First-principles data

Within DFT-PBE, Fe2CoB (space group Pna21) is found to have a max. atomic moment of 2.30 μB, a saturation magnetization of 1.65 T, an abs((N_↑ − N_↓)/(N_↑ + N_↓)) at EF of 27 % and a FM stabilisation energy against the most favourable competing order of 116 meV per magnetic atom.
MnSi2O5 (space group C2/c) (bands: r2scan) was studied in constrained RPA (on r2SCAN's bands without spin), where its on-site Coulomb repulsion U in the frontier d bands from constrained RPA equals 5.8 eV, its Hund's exchange JH of the frontier d bands from constrained RPA equals 0.55 eV, its frontier d-band interaction-to-bandwidth ratio U/W (cRPA) equals 2.59 and its ratio of the intersite electron-transfer energy cost to the hopping-induced orbital broadening equals 13.90.
Within r2SCAN+D4, GaCuI4 (space group I-4) is found to have a calculated density of 4.92 g/cm^3 and a decomposition energy ΔEd (compound minus competing phases) of -26 meV atom⁻¹.
Within DFT-r2SCAN, BeCu3PtGd (space group P-6m2) is found to have a max. atomic moment of 7.07 μB, a saturation magnetization of 0.00 T, an abs((N_↑ − N_↓)/(N_↑ + N_↓)) at EF of 0.0 % and a FM stabilisation energy against the most favourable competing order of -1 meV per magnetic atom.
Al2HgTe2Cl4 (space group P21) was studied in r2SCAN+D4, where its calculated density equals 4.01 g/cm^3 and its decomposition energy ΔEd (compound minus competing phases) equals 71 meV atom⁻¹.
Sr2FeTaO6 (space group P4/mmm) was studied in r2SCAN+U, where its calculated minimum direct band gap equals 1.31 eV. Measurements on Sr2FeTaO6 (alloy, Pnma) find a band gap of 2.08 eV (nanostructure, diffuse reflectance).
Within DFT-HSE06, MnCuSI (space group Cc) is found to have a net spin moment of 0.00 μ_B/atom.
Within DFT-PBE, chromium disilicide (CrSi2) (space group Fddd) is found to have a calculated density of 5.04 g/cm^3, a decomposition energy ΔEd (compound minus competing phases) of 50 meV atom⁻¹, a cohesive energy of 4.73 eV per atom and a total density of states (TDOS) at EF of 0.04 per eV per atom. In experiments on CrSi2 (C40, P6222), the density is 4910 kg/m³.
Within DFT-PBE, Ta2WReB6 (space group Amm2) is found to have a net spin moment of 0.00 μ_B/atom.
Within DFT-r2SCAN, Hg4Cd (space group P213) is found to have an enthalpy of formation of 0.03 eV per atom.
CdZn(SeCN)4 (space group I-4) was studied in DFT-r2SCAN, where its net spin moment equals 0.00 μ_B/atom.
Within r2SCAN+rVV10, PdCu2Br4 (space group C2/m) is found to have a calculated density of 5.50 g/cm^3 and a cohesive energy of 3.00 eV per atom.